When Au2LaPd3 (P6/mmm) is calculated with SCAN, the average DOS within approximately ±0.2 eV of the Fermi level is 0.377 states/eV per atom.
We ran r2SCAN meta-GGA on Mo2Si (P4/nmm) (on the lattice of Ti2Si) and found that its ρλ figure of merit for c-axis transport is 33.53 10⁻¹⁶ Ω m².
When MgMoN2 (P63/mmc) (-4.5% biaxial strain in the (10-10) plane) is calculated with r2SCAN meta-GGA, the E_strain is 82.15 meV/atom and the average in-plane stress (tensile positive) is -32.30 GPa.
We ran PET-OMat-S (machine-learned potential) on Rb2AuI (R3m) and found that its formation energy is -0.92 eV/atom.
When AgSe3SrY (Cmcm) is calculated with DFT (PBEsol), the lowest ω_opt(Γ) (< 0 if imaginary) is 40.11 cm⁻¹.
When SiO2 (silica) (C2221) (at 2 GPa) is calculated with HSE06 hybrid DFT, the calculated band gap is 7.65 eV. Measurements on SiO2 (phase not stated) at ambient pressure find a band gap of 9.0 eV (300 K).
We ran HSE06 hybrid DFT on AlInN4Sc2 (Cmmm) and found that its calculated band gap is 2.07 eV.
When Ga3PO7 (R3m) is calculated with BLYP, the calculated band gap is 3.58 eV.
When MnCo2Ge (Fm-3m) (at 2.5 GPa) is calculated with r2SCAN meta-GGA, the average DOS within approximately ±0.2 eV of the Fermi level is 0.313 states/eV per atom, the ⟨vF⟩ is 5.441 10⁵ m/s, the spin polarization near EF is 81.39 % and the largest on-site spin moment is 3.226 μB. Experimentally, MnCo2Ge (Fm-3m) at ambient pressure has an ordered moment of 3.25 μB (for Mn, XMCD).
We ran HSEsol on BaCaGe4Ni2Ru2 (C222) and found that its average DOS within approximately ±0.4 eV of the Fermi level is 0.281 states/eV per atom and its enthalpy of mixing ΔH_mix from the I-4m2 end members CaNiRuGe2 and BaNiRuGe2 is 40.22 meV/atom.
We ran DFT (PBEsol) on Si2N2O (disilicon dinitride oxide) (Cc) and found that its V/N is 11.3 Å³/atom. Measurements on Si2N2O (Cmc21) find a volume of 11.82 Å³/atom (diffraction).
We ran HSEsol on In2GaTe2Se (P-3m1) (remark: doubtful) and found that its average DOS within approximately ±0.2 eV of the Fermi level is 0.415 states/eV per atom.
When RuAg3 (P-6m2) is calculated with BEEF-vdW (remark: doubtful), the V/N is 17.2 Å³/atom.
When BaCaGe2Zn2 (P-3m1) is calculated with DFT (PBEsol), the V/N is 23.5 Å³/atom.
We ran DFT (PBEsol) on D019 Fe3Ga (-0.8% uniaxial strain along [0001]) (remark: without LO-TO splitting) and found that its top zone-centre optical mode is 314 cm⁻¹.
When Al3As5In3Sb (Cm) is calculated with MACE-MPA-0 (machine-learned potential), the formation energy is -0.14 eV/atom.
We ran r2SCAN meta-GGA on CaPbCdO2ICl (Cm) and found that its total (electronic + ionic) dielectric constant is 12.3.
We ran r2SCAN meta-GGA on Cu2GaBS4 (I-4) and found that its calculated Eg^dir is 2.196 eV.
We ran r2SCAN meta-GGA on BRh2 (Pnnm) and found that its average DOS within approximately ±0.2 eV of the Fermi level is 0.787 states/eV per atom, its isotropically averaged Drude plasma energy is 4.753 eV and its product of resistivity and electron mean free path, averaged over directions is 9.533 10⁻¹⁶ Ω m².
We ran r2SCAN meta-GGA on PbCd4Se5 (Imm2) (+1.8% shear strain between [100] and [010]) and found that its E_strain is 0.200 meV/atom and its σ_shear is 0.116 GPa.
We ran MACE-MPA-0 (machine-learned potential) on PSiTl (R3m) and found that its V/N is 25.1 Å³/atom.
When ordered CdS0.25Se0.75 (R3m) is calculated with r2SCAN meta-GGA, the lowest ω_opt(Γ) (< 0 if imaginary) is 27.79 cm⁻¹.
We ran r2SCAN meta-GGA on trigonal barium disilicide (P-3m1) (+1.2% uniaxial strain along [0001]) and found that its average DOS within approximately ±0.2 eV of the Fermi level is 0.268 states/eV per atom, its ⟨vF⟩ is 5.620 10⁵ m/s, its E_strain is 0.650 meV/atom and its stress along the uniaxial loading direction (positive for tension) is 0.868 GPa.
When SrMgZn2Ge2 (C2/m) is calculated with r2SCAN meta-GGA, the cell parameter a is 7.385 Å, the lattice parameter b is 4.277 Å, the unit-cell parameter c is 7.901 Å, the crystal density is 5.163 g/cc, the average nearest-neighbor distance is 2.680 Å and the mean Sr–neighbor distance (14 nearest neighbors) is 3.453 Å.
We ran PET-OMAD-S (machine-learned potential) on MgZn4S5 (I-4) and found that its c44 is 40.79 GPa, its VRH Poisson's ratio is 0.321, its vL (polycrystal) is 5.427 km s⁻¹, its vt (polycrystal) is 2.787 km s⁻¹ and its Debye temperature ΘD from the average sound velocity is 343.2 K.
We ran HSEsol on ordered ZnS0.375Se0.625 (R3m) and found that its calculated Eg^dir is 2.448 eV.
When B7P2As3Sb2 (R3m) is calculated with r2SCAN meta-GGA, the cell parameter a is 3.433 Å, the unit-cell parameter c is 58.98 Å, the crystal density is 5.014 g/cc, the average nearest-neighbor distance is 2.047 Å, the smallest first-neighbour distance of antimony is 2.161 Å and the longest center-to-vertex distance in the Sb coordination polyhedron is 2.289 Å.
When LaNiPtSi (R3m) is calculated with DFT (PBEsol), the formation energy is -0.86 eV/atom.
We ran DFT (PBEsol) on Cs2O6RuSr (Fm-3m) and found that its lowest ω_opt(Γ) (< 0 if imaginary) is 80.20 cm⁻¹.
When A15 Mo3Sn (Pm-3n) (-1% biaxial strain in the (001) plane) is calculated with r2SCAN meta-GGA, the V/N is 16.3 Å³/atom.
We ran HSE03 on AsLaPt (I41md) and found that its average DOS within approximately ±0.2 eV of the Fermi level is 0.368 states/eV per atom, its polycrystalline shear modulus in the Voigt-Reuss-Hill approximation is 43.68 GPa, its isotropic Young's modulus in the Voigt–Reuss–Hill (VRH) scheme is 116.2 GPa, its c11 is 171.0 GPa, its c12 is 76.39 GPa and its c13 is 81.03 GPa.
We ran DFT (PBEsol) on CHfMoN (P-6) and found that its V/N is 11.7 Å³/atom.